Simulation summary

PBE+D3(BJ) run on SnPtS4 in P2/m, No. 10, (100) in-plane biaxial strain of +0.5% finished: energy relative to the unstrained structure = 0.541 meV/atom, mean biaxial stress (tension positive) = 0.856 GPa
DFT (PBEsol) run on Ga3AlN3P in Cm, No. 8, [001] axis strained uniaxially by -2% finished: atomic volume = 13.0 Å^3/atom
BLYP run on NaSn2As2 in R-3m, No. 166, (0001) in-plane biaxial strain of +0.5% finished: electronic DOS in a window of about ±0.2 eV centered on the Fermi energy = 0.376 states/eV per atom, energy relative to the unstrained structure = 0.340 meV/atom, mean biaxial stress (tension positive) = 0.350 GPa
vdW-DF run on beta-Mn2V2O7 in C2/m, No. 12, [010] axis strained uniaxially by +2.4% finished: maximum site-projected spin moment = 4.395 μB, energy relative to the unstrained structure = 1.731 meV/atom, uniaxial stress (tension positive) = 1.748 GPa [experiment: unstrained Mn2V2O7 (alpha, triclinic, P-1): ordered moment 5.19 μB (single crystal, for Mn, 4 K, single-crystal neutron diffraction refinement)]
DFT (PBEsol) run on Li4InVO6 in Cm, No. 8, (001) in-plane biaxial strain of -1% finished: atomic volume = 11.4 Å^3/atom
PET-OMAD-S (machine-learned potential) run on HfZrC2 in P4/mmm, No. 123, [100] axis strained uniaxially by -3% finished: energy relative to the unstrained structure = 12.71 meV/atom, uniaxial stress (tension positive) = -11.42 GPa
PET-MAD-S 1.6+D3(BJ) (machine-learned potential) run on TiGeO4 in P21/c finished: atomic volume = 9.8 Å^3/atom
rev-vdW-DF2 run on TaNbS4 in P-6m2, No. 187 (remark: without LO-TO splitting) finished: highest Γ-point phonon frequency = 399 1/cm